DFT results

| compound | symmetry | case | expt. | functional | remark | result |
|---|---|---|---|---|---|---|
| WVO4 | #109 | - | - | r²SCAN | - | lattice constant a 6.690 Å; lattice constant c 5.611 Å; density 7.902 g/cm³; mean distance to the nearest neighbour 1.930 Å; shortest distance from V to its first shell of neighbours 1.882 Å; longest distance from V to its first shell of neighbours 2.124 Å |
| RbKCdO2 | #107 | (001) biaxial strain, ε = +3% | - | r²SCAN | - | electron effective mass 0.69 electron masses |
| TiW2Al5 | P4/mmm | - | - | BEEF-vdW | - | density of states within about 0.2 eV of the Fermi level 0.622 states/eV per atom |
| GePbC | #119 | - | - | HSE06 | - | calculated band gap 0.00 eV |
| Ti3CrTe6 | #148 | - | - | HSE06 | doubtful | calculated band gap 0.00 eV |
| LiAgGe2 | #187 | - | - | optPBE-vdW | - | formation energy 0.44 eV per atom |
| C14H24N2NiO15P4 | #15 | external pressure of 1 GPa | - | rVV10 | - | change in volume -4.043 % |
| Cd2Sn2PSb3 | C2 | - | - | MACE-MPA-0+D3(BJ) (machine-learned potential) | - | bulk modulus 43 GPa |
| MnTiVSe4 | #8 | +−+− spin arrangement | - | WC | - | magnetic moment 0.00 μB per atom |
| Ti3Cu2In3 | #189 | under biaxial strain of +1.6% in the (0001) plane, other dimensions fixed | - | TM | - | magnetic moment 0.09 μB per atom |
| PbZn4S2Te3 | #8 | - | - | LMBJ | - | calculated smallest direct gap 2.367 eV |
| Nb3Te2 | #139 | uniaxial strain ε = -1.5% along [110] | - | r2SCAN+D3(BJ) | - | density of states within about 0.2 eV of the Fermi level 0.444 states/eV per atom; energy relative to the unstrained cell 3.418 meV/atom; uniaxial stress, positive in tension -3.197 GPa |
| SiO2 | #1 | +2% axial strain along [100] at fixed cross-section | unstrained SiO2 (P42/mnm): optical gap 8.75 eV (single crystal, 290 K, optical absorption threshold) | LDA | - | calculated smallest direct gap 5.627 eV |
| Mg8Pt4Pd2ZnCu | #10 | - | - | BEEF-vdW | - | formation energy -0.67 eV per atom |
| CaS2C2O6H6 | #148 | same cell size and shape as CaS2C2O6F6 | - | LC-ωPBE | - | calculated smallest direct gap 11.82 eV |
| HfTiSi | #129 | - | - | r²SCAN | - | formation energy -0.43 eV per atom |